MgAuZn2 in Fm-3m by PET-OMat-S (machine-learned potential) -> formation energy -0.23 eV/atom
Ti3Mo3Co7 in R3m by MACE-MPA-0 (machine-learned potential) -> V/N 12.8 Å3/atom
Cd4ZnSe5 in I-4m2 by rSCAN -> V/N 27.5 Å3/atom
La2Cl3I3 in Amm2 by LDA (VWN) -> electron effective mass m* 1.42 m_e
PdFe in P-6m2 by GGA-PBEsol -> V/N 13.3 Å3/atom
Cu2WS2Se2 in P2 by B3LYP -> calculated band-gap energy 2.24 eV
Ba3ZrHf2O9 in P4/mmm by r²SCAN+rVV10 (remark: doubtful) -> hole conductivity effective mass (directional harmonic mean) 1.264 m_e
WReSe2Te2 in P-6m2 by PBE+D3(BJ) -> average DOS within approximately ±0.2 eV of the Fermi level 0.454 states/eV per atom
Si4C3Ge in P-43m by MACE-MPA-0 (machine-learned potential) -> V/N 12.8 Å3/atom
MoSeTe, atomically thin sheet by GGA-PBE -> ionisation energy 5.02 eV
barium triselenide in P-421m by GLLB-SC -> calculated E_g (direct) 2.042 eV; vs lab value: smallest direct gap = 1.7 eV (powder, optical absorption edge)
TaSn2S4Se2 in P3m1 by PBE+D3(BJ) -> theoretical density 5.881 g/cc, mean NN distance 2.573 Å, unit-cell edge length a 3.606 Å, c 17.66 Å, average Ta-site bond length (6 nearest neighbors) 2.571 Å
BiSbSe3, sheet, +2.4% biaxial strain in its plane by HSE03 -> calculated E_g (direct) 1.299 eV
YTaSe4 in P-4m2 by MACE-MPA-0 (machine-learned potential) (remark: doubtful) -> V/N 23.8 Å3/atom
ZrHfN2 in P-6m2 by PW91 -> average DOS within approximately ±0.2 eV of the Fermi level 0.270 states/eV per atom
silver monoiodide in F-43m by r2SCAN meta-GGA -> V/N 35.6 Å3/atom; vs lab value: volume = 34.31 Å³/atom (diffraction)